Calculated properties

compound, symmetry, system, functional, remark, result, observed
BaGa2SnTe6 (barium gallium tin telluride), "P1, triclinic", -, HSE06, -, calculated minimum direct band gap 1.56 eV, -
Mg4CdZnN4 (magnesium cadmium zinc nitride), "I212121, orthorhombic", -, r²SCAN, -, density 4.35 g/cm^3; energy above the convex hull of competing phases 93 meV atom⁻¹; atomisation energy per atom 3.41 eV per atom, -
CsCr5S8 (cesium chromium sulfide), "C2/m, monoclinic", -, GGA-PBE, -, average volume per atom 19.2 Å³ per atom, volume 18.73 Å³/atom (diffraction)
BeSO4·4H2O, "P-4m2, tetragonal", -, r2SCAN+rVV10, -, density 1.72 g/cm^3; energy above the convex hull of competing phases 15 meV atom⁻¹; atomisation energy per atom 4.08 eV per atom, "BeSO4(H2O)4 (tetragonal, I-4c2): density 1.713 g/cm³ (283.65 K)"
BaCu2Se2 (barium copper selenide), "I4/mmm, tetragonal", -, HSE06, -, calculated energy gap 1.26 eV, BaCu2Se2 (Pnma): band gap 1.63 eV (diffuse reflectance)
Cr-Pt compound CrPt, "P63/mmc, hexagonal", -, r²SCAN, -, density 13.95 g/cm^3; energy above the convex hull of competing phases 227 meV atom⁻¹; atomisation energy per atom 4.83 eV per atom; D(EF) 0.45 per eV per atom, -
double perovskite OsCuSr2O6, -, -, r²SCAN, -, maximum magnetic moment on an individual atom 0.82 μ_B; magnetisation μ0M 0.09 T; magnitude of the spin polarisation of the Fermi-level density of states 100 %; energy change from FM to the most stable non-FM ordering -20 meV per magnetic atom, -
Mn-Zn compound MnZn2, "Fd-3m, cubic", -, r²SCAN, -, maximum magnetic moment on an individual atom 4.08 μ_B; magnetisation μ0M 0.00 T; magnitude of the spin polarisation of the Fermi-level density of states 0.0 %; energy change from FM to the most stable non-FM ordering -71 meV per magnetic atom, -
NaFeO2, I-42d, transition: Néel, r2SCAN+U fit to orders, -, Curie-Weiss temperature from energy mapping -1172 K; width of the magnon spectrum from mapping the energies of magnetic orders onto a spin model 118 meV; magnon speed from a fit to the energies of magnetic configurations 37.1 km s⁻¹, -
sodium zinc orthosilicate, "I-4, tetragonal", -, HSE06, -, magnetization M 0.00 μB per atom, -
Li4Ca3O8B2, "C2/m, monoclinic", -, r²SCAN, -, magnetization M 0.00 μB per atom, -
WReIrB6, Cm, -, r²SCAN, -, density 12.42 g/cm^3; energy above the convex hull of competing phases 72 meV atom⁻¹; atomisation energy per atom 6.92 eV per atom; D(EF) 0.34 per eV per atom, -
CsPb2InO6 (cesium lead indium oxide), "Immm, orthorhombic", -, r2SCAN+rVV10, -, E_f -1.36 eV per atom, -
cubic barium zirconate, -, -, the RPA on formation and cohesion (on PBEsol's orbitals), from hcp Zr, compound formation energy from RPA total energies -3.55 eV per atom, "formation enthalpy -1780 kJ/mol, or -3.689 eV/atom (298 K, Barin's thermochemical tables)"
cubic zirconium(IV) nitride, -, compare: structure, RPBE against the same structure, -, "E − E_ref (RPBE, ref: lower-energy structure in the trial report) 74 meV atom⁻¹", -
FeTa2Se6 (iron tantalum selenide), "P-31m, trigonal", -, r2SCAN+rVV10, -, density 7.33 g/cm^3; energy above the convex hull of competing phases 33 meV atom⁻¹; atomisation energy per atom 4.91 eV per atom, -
Cs2Hg3Te4 (cesium mercury telluride), "Pnma, orthorhombic", -, r2SCAN+rVV10, -, gravimetric O2 uptake in the first step 1.7 %, -
anti-K2NiF4-type Ba4As2O, -, -, HSE06, -, calculated minimum direct band gap 1.24 eV, -
TiTaC2 (titanium tantalum carbide), "P4/mmm, tetragonal", -, r²SCAN, -, average volume per atom 10.7 Å³ per atom, -
Sc-Fe-Pd-Hg compound Sc4Fe2PdHg, "R-3m, rhombohedral", -, r²SCAN, -, average volume per atom 17.9 Å³ per atom, -
Nb2SiB, "R-3m, rhombohedral", -, GGA-PBE, -, E_f -0.42 eV per atom, -
LiCuS (lithium copper sulfide), "P4/nmm, tetragonal", -, r2SCAN+rVV10, -, density 3.31 g/cm^3; energy above the convex hull of competing phases 239 meV atom⁻¹; atomisation energy per atom 3.57 eV per atom, -
RuCa2O3I, "Cmcm, orthorhombic", "double counting: following, kelvin: 600", PBEsol+DMFT at 600 K, -, magnetic-ion share of the DOS at whichever edge of that gap has the smaller share 0.0 %, -
zinc blende magnesium selenide, "F-43m, cubic", -, r2SCANh, -, magnetization M 0.00 μB per atom, -
Sr4MnO5 (strontium manganese oxide), "P-1, triclinic", -, r2SCAN+U, the magnetic order is undecided, maximum magnetic moment on an individual atom 4.28 μ_B; magnetisation μ0M 0.36 T; energy change from FM to the most stable non-FM ordering 0.0 meV per magnetic atom, -
UFe2SiC, Cmcm, -, r²SCAN, -, maximum magnetic moment on an individual atom 1.87 μ_B; magnetisation μ0M 0.00 T; magnitude of the spin polarisation of the Fermi-level density of states 0.0 %; energy change from FM to the most stable non-FM ordering -32 meV per magnetic atom, -
MnPbAs (manganese lead arsenide), "P4/nmm, tetragonal", -, r²SCAN, -, average volume per atom 23.3 Å³ per atom, -
Ba2BiIrO6 (barium bismuth iridium oxide), "R-3, rhombohedral", -, r²SCAN, -, density 8.39 g/cm^3; energy above the convex hull of competing phases 20 meV atom⁻¹; atomisation energy per atom 4.96 eV per atom, -
IrSeBr, "Pmn21, orthorhombic", -, HSE06, -, calculated minimum direct band gap 1.30 eV, -
potassium perchlorate, "P21/m, monoclinic", -, r²SCAN, -, density 2.53 g/cm^3; energy above the convex hull of competing phases 39 meV atom⁻¹; atomisation energy per atom 2.98 eV per atom, "KClO4 (orthorhombic, Pnma): density 2.52 g/cm³"
KNaNi2O4 (potassium sodium nickel oxide), "C2/m, monoclinic", start: r²SCAN, DFT (r2SCAN), -, Eg (r2SCAN starting point of G0W0) 0.63 eV, -
MnSr2O2Cl2, "I4/mmm, tetragonal", -, r²SCAN, -, average volume per atom 18.5 Å³ per atom, -